double perovskite CoCa2TeO6 by r2SCAN+U → calculated band-gap energy 2.8 eV
Pr2SiO4CN2 (space group P-1, no. 2) by r2SCANh (remark: 4f levels left out) → calculated band-gap energy 5.0 eV
K2Ti4O9 (space group C2/m) by HSE06 hybrid DFT → calculated band-gap energy 4.8 eV [observed: band gap = 3.54 eV (optical absorption edge)]
Nb2Sr3O7 (space group Cmcm, no. 63) by HSE06 hybrid DFT → calculated band-gap energy 0.0 eV
Bi3Ba4KO (space group I4/mcm, no. 140) by r2SCANh → calculated band-gap energy 1.5 eV
CuSr2O2Br (space group R-3m, no. 166) by HSE06 hybrid DFT → calculated band-gap energy 4.1 eV
ZrMgN2 (space group I41/amd, no. 141) by HSE06 hybrid DFT → calculated band-gap energy 1.6 eV
Sr2PdO3 (space group C2/c) by HSE06 hybrid DFT → calculated band-gap energy 2.3 eV
ordered Mg0.5Hg0.5SnAs2 (space group I-4, no. 82) by TASK → calculated band-gap energy 0.6 eV
BiSb3Te6 (space group R3m, no. 160) by optB86b-vdW → calculated band-gap energy 0.1 eV [observed: BiSb3Te6 (alloy, R-3m): band gap = 0.17 eV (FTIR absorption edge)]
LaPd2O4 (space group I41/a) by HSE06 hybrid DFT → calculated band-gap energy 0.0 eV
luzonite Ga3AlAs4 (space group P-43m) by HSE06 hybrid DFT → calculated band-gap energy 1.7 eV [observed: Ga0.75Al0.25As (alloy, F-43m): band gap = 1.81 eV (film, 300 K, direct, reflectivity)]
Sn4SbTe5 (space group I4/mmm, no. 139) by r2SCAN+rVV10 → calculated band-gap energy 0.0 eV
La2B8O15 (space group P2/c, no. 13) by r2SCAN meta-GGA → calculated band-gap energy 5.2 eV
GaY3O6 (space group Cmc21, no. 36) by r2SCAN0 → calculated band-gap energy 6.7 eV [observed: band gap = 5.49 eV (powder, UV-visible absorption)]
AlCdCuS3 (space group Cm, no. 8) by r2SCAN meta-GGA → calculated band-gap energy 1.1 eV